Simulation summary

HSE06 with spin-orbit coupling where it matters, averaged at 300 K, over all directions run on Sr2Zn3As2O2 [I4/mmm] finished: average effective mass of holes with the HSE06 hybrid functional = 0.51 m_0
DD-RSH-CAM with spin-orbit coupling run on Na2ZrS3 [C2/m] finished: offset of the lowest direct gap above the band gap calculated with DD-RSH-CAM = 0.16 eV
HSE06 run on tetragonal As2O5 finished: computed bandgap = 3.79 eV
r2SCAN run on MgHgTe2 [R3m] finished: aa component of the lattice thermal conductivity tensor at 300 K (BTE with r2SCAN force constants) = 2.01 W/(m·K), lattice thermal conductivity along the b axis at 300 K (BTE, r2SCAN) = 2.01 W/(m·K), phonon thermal conductivity along the c axis at 300 K from r2SCAN Boltzmann transport calculations = 1.32 W/(m·K), phonon mean free path at 50% cumulative lattice thermal conductivity at 300 K (BTE, r2SCAN) = 22.6 nm, average lattice thermal conductivity κ_L at 300 K without isotope scattering (Boltzmann transport equation, r2SCAN) = 1.80 W/(m·K), proportion of heat-carrying phonon scattering due to four-phonon interactions in an r2SCAN BTE calculation at 300 K = 31.0 %
isotropic Eliashberg theory in r2SCAN run on TiV5C6 [C2/m] finished: T_c (isotropic Migdal–Eliashberg) = 14.7 K
r2SCAN run on (0 0 1) SrPdAl4 surface [Pmma] finished: electron work function = 2.81 eV
r2SCAN+rVV10 run on Cu2FeI4 [I-42m] finished: atomic volume = 30.5 Å³/atom
r2SCAN+D4 run on (0 0 1) ZrS3 surface [P21/m] finished: surface energy per unit area = 0.13 J/m^2
r2SCAN, for the best-conducting or the mean polarisation run on NaSrB12 [Fm-3m] finished: ħω_p of the lowest plasmon (most conductive polarisation or polarisation average) = 1.67 eV
r2SCANh run on SrCrO4 [P21/c] (remark: without LO-TO splitting) finished: highest-frequency Γ mode without LO–TO splitting = 992 1/cm; vs experimental value: highest zone-centre phonon 970 cm⁻¹ (single crystal, Raman spectroscopy)
PBEsol run on chalcopyrite ZnGeP2 [I-42d], temperature: 300 finished: κ_L in the highest-conductivity direction (BTE, PBEsol, 300 K) = 40.74 W/(m·K), directionally averaged isotopically pure lattice thermal conductivity κ_lat at 300 K from the Boltzmann transport equation with the PBEsol functional = 44.85 W/(m·K), proportion of heat-carrying phonon scattering caused by 4-phonon interactions at 300 K (Peierls-Boltzmann equation, DFT-PBEsol) = 12.2 %, mean free path at which the normalised cumulative κ_ph reaches 0.5 at 300 K in PBEsol BTE calculations = 442.6 nm, κ_lat (a axis, 300 K, PBEsol BTE) = 40.57 W/(m·K), lattice thermal conductivity along the b axis at 300 K from the Boltzmann transport equation with PBEsol = 40.57 W/(m·K); vs experimental value: thermal conductivity 35 W/(m K) (single crystal, in the basal plane)
r2SCAN run on CsAu3Ga2 [Pnma] finished: formation energy per atom = -0.35 eV/atom
r2SCAN run on Ca2PdCu [P21/m] finished: Drude plasma frequency calculated with r2SCAN = 4.29 eV, 300 K resistivity of 8-nm-wide square nanowires calculated with the r²SCAN functional = 15.0 μΩ·cm, phonon-limited electrical resistivity at 77 K from the Ziman formula = 1.70 μΩ·cm, electron transport lifetime τ_tr at 300 K (Drude model, r2SCAN) = 29.2 fs, r2SCAN phonon-limited TCR at 300 K = 0.351 % per K, ρ_max/ρ_min over crystal directions in r2SCAN = 2.78
r2SCAN run on Tm3Ir [Pnma] (remark: 4f moments left out) finished: net magnetization = 0.00 μB per atom
r2SCAN+rVV10 run on Rb2HgAsBr6 [Fm-3m] finished: shear modulus μ = 9 GPa, E = 23 GPa
r2SCAN run on ZrTi2Ge [Cmcm] finished: shear modulus μ = 72 GPa, E = 182 GPa